Computed values

formula, symmetry, case, method, remark, result, measured
AgCo₄Nb₂W, "Pmmm, #47", -, PET-OMat-S (machine-learned potential), -, formation energy 0.16 eV/atom, -
AgLiO₄W, "I-4, #82", -, mBEEF, -, volume 16.2 Å³/atom, -
Mg₂Pb₃Se₅, "R-3m, #166", biaxially strained by +2% in the (11-20) plane, r²SCAN, -, volume 26.4 Å³/atom, -
C₂SiTi, "P6₃mc, #186", -1.5% uniaxial strain parallel to [11-20], MACE-MPA-0 (machine-learned potential), -, volume 11.8 Å³/atom, -
Al₆CuIr₃, "P3m1, #156", biaxially strained by -2% in the (0001) plane, PBEsol, -, volume 15.0 Å³/atom, -
CrAlF6, Fm-3m, -, MACE-MPA-0 (machine-learned potential), -, shear modulus (Hill average) 67.95 GPa; Young's modulus (Hill average) 169.3 GPa; elastic constant C11 267.7 GPa; elastic constant C12 32.60 GPa; elastic constant C44 46.29 GPa; Poisson's ratio (Hill average) 0.246, -
Cd2Pb2Sb3P, C2, -, PET-MAD-S 1.6 (machine-learned potential), -, formation energy 0.02 eV/atom, -
NpRh2Si2, I4/mmm, -, PBEsol+SOC, -, net magnetic moment 0.65 μB/atom, -
C₅Nb₂Ta₂V, "R3m, #160", "under biaxial strain of +1.5% in the (0001) plane, other dimensions fixed", MACE-MPA-0 (machine-learned potential), -, "energy relative to the unstrained cell 11.48 meV/atom; mean in-plane stress, positive in tension 10.83 GPa", -
GeIrNb, "P-42m, #111", -, HSE06, -, calculated band gap 0.00 eV, -
Ag₃HfNaTe₄, "P-43m, #215", -, MACE-MPA-0 (machine-learned potential), -, volume 33.7 Å³/atom, -
Li₂MgS₂SiTe₂, "C2, #5", -, PBEsol, -, hole mass (harmonic mean over directions) 1.505 m_e; shear modulus (Hill average) 13.56 GPa; Young's modulus (Hill average) 36.22 GPa; Poisson's ratio (Hill average) 0.335; longitudinal speed of sound in a polycrystal 4.072 km/s, -
Ni₇Pb, "P-6m2, #187", -, SevenNet-0 (machine-learned potential), -, formation energy 0.15 eV/atom, -
FeO₆PtSr₂, "R-3, #148", -, PBEsol, doubtful, formation energy -1.81 eV/atom, -
CoLaSi, "P4/nmm, #129", -, TM, -, volume 19.3 Å³/atom, -
BCOs₂, "P-6m2, #187", -, SevenNet-l3i5 (machine-learned potential), -, shear modulus (Hill average) 98.28 GPa; Young's modulus (Hill average) 270.9 GPa; elastic constant C11 467.6 GPa; elastic constant C12 288.1 GPa; elastic constant C13 304.9 GPa; elastic constant C33 668.6 GPa, -
Sc5Co4In, P4/mmm, -, PBEsol+DMFT, -, largest lasting moment of a d shell in the paramagnet 0.324 μB; largest instantaneous moment of a d shell 1.442 μB; mass enhancement of the quasiparticles 1.441, -
Nb₃Si₂, "P4/mbm, #127", -, PBEsol, -, volume 15.6 Å³/atom, -
rocksalt lithium bromide, "Fm-3m, #225", -, PET-OMAD-S (machine-learned potential), -, volume 19.8 Å³/atom, volume = 20.81 Å³/atom (diffraction)
Ag₂HfRb₂S₄, "C222, #21", -, PBEsol, -, transverse speed of sound in a polycrystal 1.651 km/s; elastic Debye temperature 184.2 K, -
BiCaCs, "P4/nmm, #129", under 3 GPa, GLLB-SC, doubtful, hole mass (harmonic mean over directions) 1.149 m_e, -
Ti2ZnN, R-3m, -, SCAN, doubtful: it includes the strain energy of another functional's geometry, formation energy -1.16 eV/atom, -
AgCu₂PSe₄, "P-42m, #111", -, HSE06, -, calculated smallest direct gap 1.190 eV, -
hcp argon, -, under 2 GPa, HSE06+BSE, -, binding energy of the lowest direct exciton 1.792 eV; energy of the lowest bright exciton 8.809 eV; refractive index at 589 nm with excitons 1.500, "Ar (solid, Fm-3m) at ambient pressure: exciton binding energy = 2.08 eV (20 K, n = 1 exciton, including central cell correction, vacuum ultraviolet reflectance), refractive index = 1.29 (20 K)"